[HSE03] Mn6ScGe6 (space group P6/mmm): DOS within ~0.4 eV of EF = 0.494 states/eV per atom, degree of spin polarisation around EF = -40.89 %, highest spin moment of any atom = 3.376 μB; vs measured: ordered moment = 2.12 μB (for Mn, at 1.5 K, by neutron diffraction, on a powder)
[HISS] AlNi5 (space group Cmmm), substitutional gallium on the aluminum site (GaAl), 1 out of 6: DOS within ~0.4 eV of EF = 0.230 states/eV per atom, degree of spin polarisation around EF = -8.83 %, cell spin magnetic moment = 20.2 μB, highest spin moment of any atom = 0.899 μB
[DD-r2SCANH] AlAgTe2 (space group I-42d), substitutional iron on the silver site (FeAg), 1 out of 8: calculated max. energy gap near EF = 1.541 eV, calculated gap between the highest occupied and lowest unoccupied levels = 1.541 eV, cell spin magnetic moment = 3 μB, highest spin moment of any atom = 2.901 μB; vs measured: undoped AlAgTe2 (I-42d): band gap = 2.27 eV (300 K, room-temperature measurement quoted from Tell et al.)
[HSE06 hybrid DFT] Zn2Sr3Ba (space group C2/m) (remark: doubtful: it includes the strain energy of another functional's geometry): formation energy per atom = -0.1 eV per atom
[r2SCAN meta-GGA] ScHfP2 (space group I41/amd), (110) surface, 7.4 Å film: mean nearest-neighbour distance = 2.546 angstrom, film thickness (nucleus to nucleus) = 5.858 angstrom, min. internuclear distance = 2.452 angstrom
[r2SCAN+D3(BJ)] Ga8Te2Se3S3 (space group P1), neutral gallium vacancy (VGa) (site 5 of 8), 32-atom simulation cell: average outward displacement of the defect's nearest neighbors = -0.237 angstrom, largest host-atom relaxation distance = 1.200 angstrom
[r2SCAN meta-GGA] Sc2In3 (space group P4/m): formation energy per atom = -0.5 eV per atom
[DFT (PBEsol)] BaIrO3 (space group P63mc), (10-10) surface, 9.9 Å film: WF = 2.8 eV
[DFT (PBEsol)] SnZnNb4C2 (space group P-6m2): elastic modulus C33 = 263.7 GPa, elastic modulus C44 = 104.6 GPa, isotropic Poisson ratio (VRH) = 0.262, polycrystalline longitudinal sound velocity = 6.147 km/s, transverse sound velocity vt of the polycrystalline aggregate = 3.491 km/s, ΘD (elastic) = 469.8 K
[DFT (PBEsol)] Ga3CuAs2Se2 (space group P-4m2), substitutional cadmium on the copper site (CdCu), 1 out of 4: unit cell dimension a = 4.019 angstrom, c-axis length = 11.28 angstrom, average distance from the impurity site to the 4 nearest atoms = 2.604 angstrom, per-atom volume change ΔV/V0 = 3.035 %
[HSE06 hybrid DFT] SnCu3 (space group P63/mmc), substitutional platinum on the tin site (PtSn), 1 out of 6 (remark: doubtful): substitution energy = -0.2 eV
[HSE06 hybrid DFT] SmOF (space group Pnma): highest spin moment of any atom = 4.880 μB
[HSE06 hybrid DFT] URbO3 (space group Pm-3m), substitutional thallium on the rubidium site (TlRb), 1 out of 7 (remark: doubtful): calculated max. energy gap near EF = 3.340 eV
[HISS] SnPd2Y (space group P63/mmc), (10-10)-oriented surface, d_slab = 11.8 Å (remark: doubtful: it includes the strain energy of another functional's geometry): specific surface energy = 1.5 J m-2
[HSE06 hybrid DFT] AlGaCu2S4 (space group Fmm2): c-axis length = 10.85 angstrom, D_calc = 3.907 g/cc, mean nearest-neighbour distance = 2.285 angstrom, mean nearest-neighbour (NN) distance of gallium for a coordination number of 4 = 2.300 angstrom
[optB88-vdW] NiLaO3 (space group R-3c), substitutional hafnium on the nickel site (HfNi), 12.5% Hf doping: DOS within ~0.4 eV of EF = 0.295 states/eV per atom